Experiment gives LaRu4Sb12 (Im-3) a bulk modulus of 98 GPa (filled skutterudite). At the r2SCANh level, skutterudite LaRu4Sb12 shows a compression modulus of 109 GPa.

Experiment gives CuAl2O4 (Fd-3m) a volume of 9.40 Å³/atom (diffraction). At the revPBE+D3 level, copper aluminate spinel shows a cell volume per atom of 9.5 A^3/atom.

As measured, GaRh (Pm-3m) has a volume of 13.55 Å³/atom (diffraction). According to DFT (LDA), B2 GaRh (space group Pm-3m, cubic) has a cell volume per atom of 13.1 A^3/atom.

In experiments on TiH2 (Fm-3m), the volume is 7.42 Å³/atom (diffraction). According to r2SCAN0, delta-titanium hydride has a cell volume per atom of 7.0 A^3/atom.

In experiments on ClO8Pb2Se2V (P21), a = 8.333, b = 5.317, c = 10.71 Å (single crystal, 293 K, single-crystal X-ray diffraction, on the paper's own axes). According to r2SCANh, ClO8Pb2Se2V (space group P2_1, monoclinic) has a cell parameter a of 8.397 Å, a cell parameter along the b axis of 5.285 Å, a c of 10.783 Å and an interaxial angle β of 112.26 °.

According to r2SCAN+D4, B1 calcium selenide has a rigidity modulus μ of the isotropic aggregate of 36.9 GPa, an effective isotropic Young modulus Y of 89.9 GPa, a Poisson's ratio (polycrystalline average) of 0.218, an elastic stiffness constant C11 of 120 GPa, an elastic stiffness constant C12 of 19.5 GPa and an elastic stiffness constant C13 of 19.5 GPa.

In experiments on BP (F-43m), the shear modulus is 157 GPa (polycrystal, derived from nanoindentation modulus and X-ray bulk modulus), the Young's modulus is 324 GPa, the Poisson's ratio is 0.19, the C11 is 315 GPa (293 K) and the C12 is 100 GPa (293 K). At the revPBE level, zinc-blende boron phosphide (space group F-43m, cubic) shows a rigidity modulus μ of the isotropic aggregate of 159 GPa, an effective isotropic Young modulus Y of 357 GPa, a Poisson's ratio (polycrystalline average) of 0.121, an elastic stiffness constant C11 of 332 GPa, an elastic stiffness constant C12 of 69.3 GPa and an elastic stiffness constant C13 of 69.3 GPa.

At the vdW-DF3-opt2 level, barium orthovanadate (Ba3V2O8) (space group R-3m, rhombohedral) shows a ΔHf of -3.10 eV atom⁻¹.

In the lab, CsBi4Te6 (C2/m) shows a band gap of 0.1 eV (powder, 295 K, infrared diffuse reflectance). At the optB88-vdW level, cesium bismuth telluride (CsBi4Te6) (space group C2/m, monoclinic) shows a theoretical band gap Eg of 0.34 eV.

According to optB86b-vdW, spinel tin nitride has a ΔHf of 0.06 eV atom⁻¹.

As measured, Nb3Sn (Pm-3n) has a volume of 18.33 Å³/atom (diffraction). According to r2SCAN+D4, cubic triniobium tin has a cell volume per atom of 18.5 A^3/atom.

Measurements on Cd3Cs2Te4 (Ibam) find a = 6.667, b = 13.01, c = 15.39 Å (diffraction, on the paper's own axes). According to PBE0, Cd3Cs2Te4 (space group Ibam, orthorhombic) has a cell parameter a of 6.851 Å, a cell parameter along the b axis of 13.295 Å and a c of 15.717 Å.

Experiment gives LuVO4 (I41/amd) a = 7.023, c = 6.231 Å (powder XRD at ambient conditions). According to AM05, zircon lutetium orthovanadate has a cell parameter a of 7.034 Å and a c of 6.183 Å.

At the HSEsol level, K3NaSe8Sn3 (space group P4/nbm, tetragonal) shows a theoretical lowest direct bandgap of 2.44 eV.

Measurements on BaHgS2 (Pmc21) find a volume of 27.86 Å³/atom (296 K, diffraction). At the HSE06+D3 level, BaHgS2 (space group Pmc2_1, orthorhombic) shows a cell volume per atom of 26.8 A^3/atom.

In the lab, KGaSnSe4 (γ, cubic, Pa-3) shows a band gap of 2.1 eV. According to QSGW with the vertex, KGaSnSe4 (space group I222) (on the r2SCAN+rVV10 structure) has a theoretical band gap Eg of 3.44 eV.